Computed values

As1 B3 Ga1 N3 [P3m1] by HSE06 => lowest zone-center optical phonon frequency (negative if imaginary) 114.9 1/cm
Lu2 Ni1 Zn1 [Amm2] by SevenNet-l3i5 (machine-learned potential) (remark: without LO-TO splitting) => maximum zone-center phonon frequency (no LO-TO splitting) 165 1/cm
H1 Sb1 Sr1 Zn1 [P3m1] by PBEsol => formation energy from the elements -0.65 eV/atom
Ag5 Al1 [P4/mmm], at 6 GPa by HISS => lowest zone-center optical phonon frequency (negative if imaginary) 66.56 1/cm
In2BP3 [I-4m2] by AM05 => volume per atom 20.2 Å^3/atom
Cu1 Ni2 Pd1 Sc4 [R-3m], (10-10) biaxial strain, ε = -0.5% by HSE06 => calculated band-gap energy 0.00 eV
Hf5 S6 Ti1 [P-62m] by HSE06 => density of electronic states g(E) within roughly 0.4 eV on either side of the Fermi level 0.088 states/eV per atom
I3 Sc1 [R-3] by rVV10 => lowest zone-center optical phonon frequency (negative if imaginary) 44.35 1/cm
Cu2 Ge1 Hg1 S2 Te2 [C2] by vdW-DF2 => lowest zone-center optical phonon frequency (negative if imaginary) 33.50 1/cm
S1 Sn6 Te5 [C2/m] by MACE-MPA-0 (machine-learned potential) => volume per atom 31.4 Å^3/atom
F4 H2 K1 Rb1 [I422], at 2 GPa by HSE06 => calculated E_g^dir 9.299 eV
Cu2HgO3 [R-3m] by LDA => density of electronic states g(E) within roughly 0.2 eV on either side of the Fermi level 0.670 states/eV per atom
M'-YTaO4, (100) biaxial strain, ε = +1% by CHGNet 0.3.0 (machine-learned potential) => volume per atom 12.8 Å^3/atom; vs observed: unstrained YTaO4 (P2/c): volume = 12.22 Å³/atom (diffraction)
Al3 In1 Sb4 [P-43m] by HSE06 => calculated E_g^dir 1.522 eV
F2 H1 Li1 [R-3m] by DD-RSH-CAM => calculated band-gap energy 15.49 eV
Sr2SnO4 [Cmce], at 10 GPa by MACE-MPA-0 (machine-learned potential) => volume per atom 14.2 Å^3/atom
Cd1 Mg1 O3 Zn1 [P-3m1], under uniaxial strain of -3% in the [0001] direction by r2SCAN => ε(0) 16.4
Be1 S1 Se2 Te1 Zn3 [Cm] by HSE06 => formation energy from the elements -0.79 eV/atom
Br3 Cs1 Pb1 [I4/mcm], (110) biaxial strain, ε = +1.6% by r2SCAN => calculated E_g^dir 2.248 eV
InBNP [Pmc21] by WC => density of electronic states g(E) within roughly 0.2 eV on either side of the Fermi level 0.092 states/eV per atom
Ba1 O3 Zr1 [I4/mcm], (001) biaxial strain, ε = -1.5% by r2SCAN => volume per atom 14.6 Å^3/atom; vs observed: unstrained Ba1 O3 Zr1 (Pm-3m): volume = 14.73 Å³/atom (diffraction)
As1 Cd1 Sb1 Sn1 [R3m] by PBEsol => bulk elastic modulus 45 GPa
Cl4 Cu2 Zn1 [P-42m] by revTPSS => formation energy from the elements -0.60 eV/atom
alpha-SrSiO3 [C2/c] by PET-OMAD-S (machine-learned potential) => lowest zone-center optical phonon frequency (negative if imaginary) 83.60 1/cm